{"formula": "Pb2SbTaO6", "sg": "P4/mmm, no. 123", "xc": "SCAN", "remark": "doubtful: it includes the strain energy of another functional's geometry", "formation enthalpy [eV/atom]": -1.71}
{"formula": "KScCuO3", "sg": "Imm2, no. 44", "xc": "GGA-PBE", "average DOS within approximately ±0.2 eV of the Fermi level [states/eV per atom]": 0.177}
{"formula": "Ca4Fe6MoO16", "sg": "Fmm2, no. 42", "xc": "PBE+U", "average volume per atom [Å3/atom]": 17.5}
{"formula": "MgP2TiSe6", "sg": "C2, no. 5", "xc": "PBE+D3(BJ)", "remark": "not the ground state", "a-axis length [Å]": 6.315, "b-axis lattice constant [Å]": 10.96, "unit-cell edge length c [Å]": 6.828, "ρ_calc [g/cm3]": 4.482, "avg. NN distance rNN [Å]": 2.329, "cell angle beta (conventional cell) [degrees]": 107.5}
{"formula": "CrFeSi", "sg": "P21/m, no. 11", "xc": "GGA-PBE", "highest spin moment of any atom [μB]": 1.830}
{"formula": "In6PAs5", "sg": "P3m1, no. 156", "case": "-2.4% biaxial strain in the (0001) plane", "xc": "r2SCAN+D3(BJ)-ATM", "strain energy [meV/atom]": 13.44, "mean biaxial stress (tension positive) [GPa]": -3.333}
{"formula": "A15 trimolybdenum silicide", "sg": "Pm-3n, no. 223", "case": "-2% biaxial strain in the (110) plane", "xc": "GGA-PBE", "computed E_gap [eV]": 0.00, "measured": "unstrained Mo3Si (Pm-3n): band gap = 0 eV (a metal, no gap)"}
{"formula": "TaMoS2Se2", "sg": "P3m1, no. 156", "xc": "PET-OMAD-S (machine-learned potential)", "remark": "doubtful: it includes the strain energy of another functional's geometry", "formation enthalpy [eV/atom]": -0.88}
{"formula": "KCo2As2", "sg": "I4/mmm, no. 139", "xc": "r²SCAN", "average DOS within approximately ±0.2 eV of the Fermi level [states/eV per atom]": 0.428}
{"formula": "InGaAlP3", "sg": "Pmm2, no. 25", "xc": "SCAN", "remark": "doubtful: it includes the strain energy of another functional's geometry", "formation enthalpy [eV/atom]": -0.49}
{"formula": "GeSi2O6", "sg": "C222", "case": "-1.5% biaxial strain in the (001) plane, other dimensions held", "xc": "GGA-PBE", "strain energy [meV/atom]": 5.665, "mean biaxial stress (tension positive) [GPa]": -3.745}
{"formula": "W2Mo2S7Se", "sg": "Pm, no. 6", "case": "-3% uniaxial strain along [010], other dimensions held", "xc": "PET-OMAD-S+D3(BJ) (machine-learned potential)", "strain energy [meV/atom]": 12.41, "uniaxial tensile stress (negative in compression) [GPa]": -8.157}
{"formula": "Li2TaNbO6", "sg": "P4/m", "case": "at 20 GPa", "xc": "GGA-PBEsol", "remark": "doubtful", "directional harmonic mean hole mass ⟨1/mh*⟩⁻¹ [m0]": 0.704}
{"formula": "Al2NP", "sg": "R3m, no. 160", "xc": "HSE", "computed direct gap Eg,dir [eV]": 0.295}
{"formula": "BaCdCr4O8", "sg": "Imm2, no. 44", "xc": "PBE+U", "highest spin moment of any atom [μB]": 2.940}
{"formula": "cinnabar (mercuric sulfide)", "sg": "P3221, no. 154", "case": "-2% biaxial strain in the (0001) plane", "xc": "PET-OMat-S+D3(BJ) (machine-learned potential)", "lowest zone-center optical phonon frequency (negative if imaginary) [cm^-1]": 37.14}
{"formula": "K2Sn2AsSb", "sg": "P3m1, no. 156", "case": "+1% uniaxial strain along [1-100]", "xc": "GGA-PBE", "average strain perpendicular to the loading direction [%]": -0.277}
{"formula": "In3BAs4", "sg": "Pm, no. 6", "case": "+4.5% uniaxial strain along [010]", "xc": "GGA-PBE", "first-shell B bond distance (max.) [Å]": 2.443, "average strain perpendicular to the loading direction [%]": -1.086}
{"formula": "Mo5B6", "sg": "Cmmm", "xc": "r²SCAN", "average DOS within approximately ±0.4 eV of the Fermi level [states/eV per atom]": 0.378}
{"formula": "Li2BeCrO4", "sg": "C2221, no. 20", "xc": "PBE+U", "a-axis length [Å]": 7.116, "b-axis lattice constant [Å]": 7.264, "unit-cell edge length c [Å]": 6.248}
{"formula": "SnSeTe", "sg": "P3m1, no. 156", "case": "at 2 GPa", "xc": "PBE+D3(BJ)", "average volume per atom [Å3/atom]": 26.2}
{"formula": "Y6NiI10", "sg": "P-1, no. 2", "xc": "DFT-LDA", "computed direct gap Eg,dir [eV]": 0.422}
{"formula": "germanium(II) oxide", "case": "2D slab", "xc": "HSE", "EA [eV]": 2.71}
{"formula": "RuNi7Si4", "sg": "P-3m1, no. 164", "xc": "PET-OMat-S (machine-learned potential)", "stiffness matrix element C44 [GPa]": 56.46, "Poisson's ratio (Hill)": 0.362, "longitudinal wave speed cL in a polycrystal [km/s]": 6.217, "aggregate shear-wave velocity VS [km/s]": 2.891, "elastic-constant Debye temperature TD [K]": 432.9}
{"formula": "SrAl2HfO6", "sg": "Imm2, no. 44", "case": "on the lattice of BaAl2HfO6", "xc": "PW91", "electron band mass [m0]": 1.26}
{"formula": "BaAlBO3F2", "sg": "P-62c", "case": "-0.75% uniaxial strain along [0001]", "xc": "GGA-PBEsol", "average volume per atom [Å3/atom]": 11.9, "measured": "unstrained BaAlBO3F2 (P63/m): volume = 12.12 Å³/atom (diffraction)"}
{"formula": "InGaNAs", "sg": "P3m1, no. 156", "case": "+0.8% biaxial strain in the (0001) plane", "xc": "PBE+D3", "computed E_gap [eV]": 0.00}
{"formula": "WV3SeTe7", "sg": "Pm, no. 6", "case": "-1% biaxial strain in the (001) plane", "xc": "r2SCAN+rVV10", "average volume per atom [Å3/atom]": 23.9}
{"formula": "Mg14SiBi", "sg": "Amm2, no. 38", "case": "+0.75% biaxial strain in the (001) plane", "xc": "GGA-PBE", "average DOS within approximately ±0.4 eV of the Fermi level [states/eV per atom]": 0.428, "strain energy [meV/atom]": 0.517, "mean biaxial stress (tension positive) [GPa]": 0.546}
{"formula": "PdNi2", "sg": "Immm, no. 71", "case": "spins ferromagnetic", "xc": "GGA-PBE", "formation enthalpy [eV/atom]": 0.04}
{"formula": "w-boron nitride", "sg": "P63mc, no. 186", "xc": "rev-vdW-DF2", "formation enthalpy [eV/atom]": -1.35, "measured": "formation enthalpy = -262 kJ/mol (w-BN (wurtzitic), 298 K, derived from measured w-BN to h-BN transformation enthalpy, differential scanning calorimetry)"}
{"formula": "ZrScPb2", "sg": "Pmma, no. 51", "case": "on the lattice of ZrTiPb2", "xc": "GGA-PBE", "average DOS within approximately ±0.4 eV of the Fermi level [states/eV per atom]": 0.705}